TPSS gives Cl4 H1 Na5 (I4/mmm) a harmonic average of the effective mass of holes over crystal directions of 3.170 m_0.

hybrid DFT (HSE06) predicts that the (11-20) face of Ca1 Te3 Y2 (P-3m1) (film 10.9 angstroms in thickness) has a vacuum work function of 2.7 eV.

vdW-DF3-opt1 gives the Ga_Al defect in Al2 Ba1 Ge2 La1 (P-3m1) (site fraction 1/8) a density of states within about 0.4 eV of the Fermi energy of 0.445 states/eV per atom.

hybrid DFT (HSE06) predicts that the (001) surface of SrPo (Fm-3m) (6.8 Å film) has an E_vac − E_CBM of 2.3 eV.

TM predicts that Cr1 K1 Se1 Te1 (R3m) has a maximum local spin moment of 3.108 Bohr magnetons.

DFT (r2SCAN) predicts that the (10-10) face of Ge1 Pt2 Sr1 (P6_3/mmc) (film 3.8 angstroms in thickness) has a surface energy of 1.5 J/m^2.

hybrid DFT (HSE06) predicts that the (101) surface of CaCoSb2 (P4/nmm) (7.8 Å film) has a total magnetic moment per atom of 0.6 μ_B/atom.

DFT (LDA) gives Sb substituting for Sn in Pb5Sn2Se7 (P-1) (1 in 4) (remark: doubtful: it includes the strain energy of another functional's geometry) a substitutional energy of 0.9 eV.

PET-OMat-S (machine-learned potential) predicts that the B_Si defect in C2 Si1 Ti1 (P3m1) (site fraction 1/9) has a substitutional energy of 2.6 eV.

r2SCAN+D3(BJ)-ATM predicts that the (001) face of O1 Sc2 (I4_1/amd) (film 12.0 angstroms in thickness) has a vacuum work function of 3.1 eV.

revTPSS gives the W_Ta defect in Co3 Cu1 Nb1 Ta1 (R3m) (site fraction 1/4) (remark: doubtful: it includes the strain energy of another functional's geometry) a substitutional energy of 0.8 eV.

mTASK predicts that a 2D slab of Br2 Cl1 In1 (P1) (thickness 1 layer) has a computed lowest direct bandgap of 4.738 eV.

DFT (PBEsol) gives the (0001) face of Ir1 Pt3 Sb8 (R-3) (film 3.7 angstroms in thickness) a vacuum work function of 4.5 eV.

HSEsol predicts that the (10-10) face of Ga1 Li1 O6 Pb2 (P-31m) (film 18.7 angstroms in thickness) has an E_vac − E_VBM of 7.4 eV.

r2SCAN+D3(BJ) predicts that N substituting for S (site 1 of 3) in PdNb2S6 (C2/m) (1 in 18) has a length of lattice vector a of 11.88 Å, a unit-cell edge length b of 3.239 Å, a length of lattice vector c of 10.00 Å, an average distance from the impurity site to the 3 nearest atoms of 2.020 Å and a volume change per atom of -0.702 %.

DD-RSH-CAM predicts that the neutral Vac_Na defect (site 1 of 2) in Cl6 Li1 Na2 Rh1 (R3) (30 atoms per supercell) has a computed HOMO-LUMO gap of 3.380 eV, a net spin magnetic moment per cell of 1 Bohr magnetons and a maximum local spin moment of 0.912 Bohr magnetons.

HSEsol+SOC gives the (110) face of Ca1 O8 Ti2 W1 (C2/m) (film 14.1 angstroms in thickness) a computed lowest direct bandgap of 3.715 eV.

MACE-MPA-0 (machine-learned potential) gives the (10-10) surface of Zr3RuZn2 (P-3m1) (12.0 Å film) a surface energy of 1.6 J/m^2.

hybrid DFT (HSE06) gives the (001) face of Ca1 La2 Pd1 (Pnma) (film 9.6 angstroms in thickness) a density of states within about 0.2 eV of the Fermi energy of 0.977 states/eV per atom.

DFT (PBEsol) predicts that Co1 Pt1 (P-3m1) (remark: without LO-TO splitting) has a highest optical phonon frequency at Γ of 312 1/cm.

DFT (r2SCAN) gives Pd1 Zn8 (I4/mmm) a length of lattice vector a of 8.160 Å, a length of lattice vector c of 3.755 Å, a ρ of 8.361 g/cm^3, a mean NN distance of 2.676 Å and a minimum atomic pair distance r_min of 2.673 Å.

DD-r2SCANH predicts that the Sc_Y defect in Al1 Lu1 O6 Y2 (R-3) (site fraction 1/8) has a computed widest band gap in the vicinity of the Fermi level of 7.055 eV and a computed HOMO-LUMO gap of 7.055 eV.

DFT (PBEsol) gives Cd1 Mn1 Ni6 (P4/mmm) a volume per atom of 12 Å³ per atom.

hybrid DFT (HSE06) predicts that the (100) face of Cd1 O3 Zn2 (I-4m2) (film 9.9 angstroms in thickness) has a computed lowest direct bandgap of 1.990 eV.

DFT (PBEsol) gives the (110) surface of YTaN2O (Pmc21) (9.4 Å film) a surface energy of 1.5 J/m^2.

r2SCAN+SOC predicts that Ga substituting for Al in Pt2PdAl (Fmmm) (1 in 8) has a density of states within about 0.4 eV of the Fermi energy of 0.548 states/eV per atom.

DFT (r2SCAN) gives the Pb_In defect in In1 Nb1 O4 (C2/m) (site fraction 1/6) a length of lattice vector a of 13.38 Å, a unit-cell edge length b of 3.887 Å, a length of lattice vector c of 7.034 Å, an average distance from the impurity site to the 6 nearest atoms of 2.327 Å and a volume change per atom of 1.838 %.

r2SCAN+D3(BJ)-ATM predicts that the Cs_Ba defect in Ba2 In1 O6 W1 (Fm-3m) (site fraction 1/8) has a density of states within about 0.4 eV of the Fermi energy of 0.547 states/eV per atom.

rev-vdW-DF2 predicts that the Rh_Al defect in tetragonal Pt3Al (P4/mbm) (site fraction 1/8) (remark: doubtful: it includes the strain energy of another functional's geometry) has a substitutional energy of 3.8 eV.

rMS-RPBEl predicts that Al4 Cu3 Pt5 Ru2 (Amm2) has a computed bandgap of 0.0 eV.

optB88-vdW gives S2 Se6 Ta1 W3 (P-6m2) a c33 of 48.91 GPa, a c44 of 10.62 GPa and a polycrystalline Poisson's ratio ν (Hill average) of 0.248.

r2SCAN+D3(BJ) gives a 2D slab of Pt1 Te2 (P6_3mc) (3 layers thick) (remark: doubtful) a vacuum work function of 4.4 eV. In the lab, Pt1 Te2 (1T, P-3m1) shows a work function of 4.65 eV (single crystal, (001) face, ultraviolet photoelectron spectroscopy).